Calculated properties

formula & space group & functional & remark & result & experiment \\
\hline
Ba4HfO6 & R-3c & r2SCAN meta-GGA & - & density 6.80 g/cc; formation energy with respect to competing phases 58 meV per atom; cohesive energy 5.99 eV atom⁻¹ & - \\
beta-Sr2SiO4 & P21/c & HSE06, of the electrons alone, at long wavelengths & - & linear birefringence 0.025; refractive index n 1.721 & refractive index = 1.756 (at 589 nm, greatest principal value, immersion) \\
Au2SiO3(100) slab & Cmcm & r2SCAN meta-GGA & may be polar & surface energy γ 0.70 J m⁻² & - \\
Cs2Te3 & Cmc21 & AMSET without the carriers' screening of phonons (r2SCAN's bands fitted to HSE06's, with spin-orbit coupling) & - & Fröhlich scattering fraction for holes in the impurity-free crystal at 600 K 84 %; ratio of the maximum p-type power factor along the best axis to the worst-axis power factor at the same carrier concentration (AMSET, 600 K) 16.6; peak thermoelectric power factor (PF) for holes along the most favorable axis calculated with AMSET at 600 K 4.8 μW/(cm K²); AMSET-predicted p-type electrical conductivity at a carrier density of 10¹⁹ cm⁻³ and T = 600 K 2 S/cm; hole drift mobility μ computed using AMSET at a carrier density of 10¹⁹ cm⁻³ and 600 K 1 cm²/(V s) & - \\
TiNiSb(331) slab & F-43m & r2SCAN+rVV10 & - & surface energy γ 1.46 J m⁻² & - \\
Tb2CF2 & P-3m1 & r2SCAN+D4 & - & E_f -2.74 eV atom⁻¹ & - \\
PoO2 (polonium(IV) oxide) & Fm-3m & r2SCAN+rVV10 & - & incompressibility 189 GPa & - \\
Dy3Ni6Ga2 & Im-3m & r2SCAN+rVV10, for the best-conducting or the mean polarisation & above a zero of ε1 at 0.30 eV that is too damped to count & lowest plasmon energy (best-conducting or mean polarization) 14.69 eV & - \\